LiMg2AlSe4 [Pmn21] by r²SCANh → volume 24.8 Å³/atom
YTi2Ga4 [I4/mmm] by DFT (PBE) → net moment 0.00 μB/atom
rhombohedral Pt2Te3 [No. 166] by DFT (PBE) → volume 25.0 Å³/atom; vs experiment: volume 23.54 Å³/atom (diffraction)
Li5BO4 [Pmmn] by a learned potential, on a structure that the potential relaxed and DFT didn't → volume by a learned potential, on a structure that it relaxed and DFT didn't 7.84 Å³ per atom, formation energy by a learned potential, on a structure that it relaxed and DFT didn't -2.359 eV per atom, energy above rivals by a learned potential, on a structure that it relaxed and DFT didn't 45 meV per atom
monoclinic BeHCl [No. 14] by HSE06 hybrid DFT → theoretical least direct gap 6.64 eV
double perovskite strontium magnesium molybdenum oxide [No. 87] by GW (G₀W₀@r²SCAN) → theoretical band gap 4.03 eV; vs experiment: band gap 2.7 eV (powder, diffuse reflectance)
tetragonal MnNi2P2 [No. 115] by r²SCAN+rVV10 → volume 14.6 Å³/atom
tetragonal RbRaZn2Sb4 [No. 99] by r²SCAN+rVV10 → energy of formation -0.49 eV/atom
tetragonal Cs4Rb3Ni2F11 [No. 139] by r²SCAN+U → net moment 0.00 μB/atom
tetragonal BaCr(CO3)2 [No. 87] by r²SCAN+U → theoretical least direct gap 4.02 eV
TaMn2Pt3Sb3 [Imm2] by r2SCAN meta-GGA → energy of formation -0.56 eV/atom
ZnCrF6 [R-3] by r²SCAN+U → energy of formation -2.64 eV/atom